Calculated properties

Formula  Symmetry  Theory  Remark  Volume per atom [Å³/atom]  lab value
SnGe2SiO8  C2  r²SCAN  -  15.1  -
LaYTa₂O₈  C2  MACE-MPA-0 (machine-learned potential)  -  13.3  -
WReS4  Cm  PBE+D3(BJ)  -  17.1  -
Ag₄SO  P4̄3m  DFT-LDA  -  20.4  -
BaSrHfTiO₆  Pmmm  GGA-PBE  -  13.5  -
SrCaScVO6  I-4  PET-MAD-S 1.6+D3(BJ) (machine-learned potential)  -  11.7  -
Al₃PAs₂  Imm2  GGA-PBEsol  -  22.1  -
PbGeCSi  P3m1  DFT-LDA  -  18.6  -
TiFe₃N  Pm3̄m  GGA-PBEsol  -  10.2  -
IrMoO₅  Pm  DFT-LDA  -  12.6  -
AlGaP₂  P4̄m2  DFT-LDA  -  20.0  -
Be₄SiGe₃As₄P₄  Cm  GGA-PBE  -  18.8  -
cerium tritelluride  Cmcm  PBE+D3(BJ)  -  29.8  CeTe3 (Ama2): volume 31.13 Å³/atom (diffraction)
hafnium silicate  P2  SevenNet-0 (machine-learned potential)  -  16.1  HfSiO4 (I41/amd): volume 10.73 Å³/atom (diffraction)
Zr3C2N  P6322  GGA-PBEsol  -  12.4  -
In₂GaAlAs₃P  Cm  PET-MAD-S 1.6 (machine-learned potential)  -  24.8  -
SnGe2  C2/m  GGA-PBEsol  -  26.5  -
B2SbP  P-4m2  GGA-PBE  -  14.8  -
Pb₂TeS  P4/mmm  PET-OMat-S (machine-learned potential)  -  31.5  -
α-quartz SiO2  P3221  non-SCC DFTB (tight binding)  -  12.3  volume 13.03 Å³/atom (diffraction)
WMoSe₄  C2/m  CHGNet 0.3.0+D3(BJ) (machine-learned potential)  -  19.9  -
ferroelectric lithium tantalate  R3c  GGA-PBEsol  -  10.4  volume 10.56 Å³/atom (diffraction)
InAlCTe  R3m  SevenNet-l3i5 (machine-learned potential)  -  20.0  -
K₈SnPbI₁₂  P2/m  GGA-PBEsol  -  40.4  -
InAl2  P-3m1  DFT-LDA  -  19.0  -
IrSn4  Ccce  PET-OMAD-S (machine-learned potential)  -  22.7  IrSn4 (I41/acd): volume 22.66 Å³/atom (diffraction)
Co₂PtNiAl₄  Amm2  vdW-DF-C09  doubtful: it relaxed to a cell whose proportions differ from the given one's by over 8%  12.4  -
NaLiTaNbO₆  R3  GGA-PBE  -  11.7  -
Ga₄AlN₃P₂  R3m  GGA-PBEsol  -  14.4  -
CsYHgSe3  Cmcm  GGA-PBEsol  -  30.5  volume 30.65 Å³/atom (153 K, diffraction)
tetragonal zircon BiVO4  I41/amd  GGA-PBE  -  14.8  volume 14.63 Å³/atom (diffraction)
PZT 50/50  Pmm2  GGA-PBE  -  14.3  -